Computed values

compound & space group & case & measured & theory & remark & result \\
\hline
tetragonal AuIn₃Sb₂Te₂ & #115 & - & - & r2SCAN meta-GGA & without LO-TO splitting & highest phonon wavenumber at q = 0 (without LO–TO splitting) 179 cm-1 \\
D019 WCo₃ & - & -1.2% biaxial strain parallel to (0001) & - & DFT (PBEsol) & - & calculated electronic band gap 0.00 eV \\
tetragonal NaFeP & #129 & at 3 GPa & - & r2SCAN meta-GGA & - & electronic density of states near the Fermi level (within about 0.2 eV) 0.370 states/eV per atom \\
tetragonal Si₂ZrGeO₈ & #121 & - & - & revTPSS & - & reciprocal of the direction-averaged inverse hole effective mass 1.952 m₀ \\
6H-ZnS & - & uniaxial strain ∥ [112̄0]: +3% & unstrained ZnS (F-43m): electron mass = 0.2 m_e (infrared cyclotron resonance in pulsed fields) & HSE06 hybrid DFT & - & CBM effective mass 0.20 m₀ \\
monoclinic Ca₃La₆BC₂Ga₃ & #12 & - & - & r2SCAN meta-GGA & - & electronic density of states near the Fermi level (within about 0.4 eV) 0.886 states/eV per atom \\
high-temperature tetragonal NbPO₅ & - & - & - & HSE06 hybrid DFT & - & lattice constant a 6.412 Å; length of lattice vector c 4.130 Å; crystallographic density D_x 3.988 g/cm^3; average nearest-neighbor distance ⟨d_NN⟩ 1.584 Å \\
monoclinic ordered Ga₀.₃₇₅Al₀.₆₂₅As & #8 & Cm ordering, 58% unlike pairs & - & r2SCAN meta-GGA & - & E_rel (reference: Cm ordering, 50% unlike pairs) 0.472 meV/atom \\
tetragonal TiTa₂Mo₅ & #139 & uniaxial strain ∥ [110]: +1.6% & - & r2SCAN meta-GGA & - & lattice constant a 6.395 Å; length of lattice vector c 6.363 Å; crystallographic density D_x 11.36 g/cm^3; average nearest-neighbor distance ⟨d_NN⟩ 2.741 Å; minimum first-shell coordination distance d_min of Mo 2.741 Å; largest Mo–ligand distance in the first coordination shell 2.788 Å \\
tetragonal Pb₄SbAsBr₂ & #119 & +3% biaxial strain parallel to (001) & - & r2SCAN meta-GGA & - & out-of-plane strain ε_⊥ for the (001) orientation -1.314 % \\
diamond cubic Si & Fd-3m & - & smallest direct gap = 3.4 eV (298 K, at Γ) & mBJ & - & calculated lowest direct bandgap 3.203 eV \\
Fe5Ga7 & I4mm & on the lattice of Fe5Sn7 & - & r2SCAN meta-GGA & - & calculated electronic band gap 0.00 eV \\
CdMn2GeO6 & R3 & - & - & PET-OMat-S (machine-learned potential) & - & shear modulus (VRH average) 56.77 GPa; Young's modulus E in the Hill approximation 150.5 GPa; elastic stiffness constant C11 266.1 GPa; elastic stiffness constant C12 118.7 GPa; elastic stiffness constant C13 89.07 GPa; elastic stiffness constant C33 192.9 GPa \\
monoclinic Rb₂ScSbS₄ & #10 & - & - & SevenNet-0 (machine-learned potential) & without LO-TO splitting & highest phonon wavenumber at q = 0 (without LO–TO splitting) 247 cm-1 \\
cubic Hg₄P₆N₁₂O & #217 & - & - & DFT-LDA & - & atomic volume 12.6 A^3/atom \\
orthorhombic SbGaS₂Se & #36 & - & - & rev-vdW-DF2 & - & absorption edge at α = 10 μm⁻¹ 1.962 eV; reflectance at 589 nm 37.92 %; real refractive index (589 nm) 4.104; Im(ñ) at 589 nm 0.625; real refractive index (193 nm) 1.428; Im(ñ) at 193 nm 1.844 \\
cubic Yb₃PbC & #221 & - & - & DFT (PBEsol) & without LO-TO splitting & highest phonon wavenumber at q = 0 (without LO–TO splitting) 339 cm-1 \\
SrNiTeO6 & P312 & - & - & MACE-MPA-0+D3(BJ) (machine-learned potential) & without LO-TO splitting & highest phonon wavenumber at q = 0 (without LO–TO splitting) 653 cm-1 \\
M-type LuTaO₄ & #15 & +2% biaxial strain parallel to (100) & - & HSE06 hybrid DFT & - & calculated electronic band gap 5.70 eV \\
Bi3SbS3 & P21/m & - & - & HSE06 hybrid DFT & - & mean first-shell distance ⟨R⟩ for the S site 2.894 Å \\
ordered BiOCl₀.₅Br₀.₅ & - & nanosheet, biaxially strained in plane by +2% & - & DFT-LDA & - & strain energy E_s 7.691 meV/atom; mean in-plane 2D stress (positive = tensile) 2.532 N/m \\
rhombohedral ordered Ga₀.₂In₀.₆Al₀.₂N & #160 & - & - & DFT (PBEsol) & - & heat of formation -0.31 eV per atom \\
Mn3Sn & Fm-3m & -4.5% uniaxial strain along [001], other dimensions held & - & r2SCAN+rVV10 & not the ground state & magnetization M 2.65 μB per atom \\
orthorhombic MgIn₂AlSn₂ & #72 & - & - & r2SCAN meta-GGA & - & heat of formation 0.02 eV per atom \\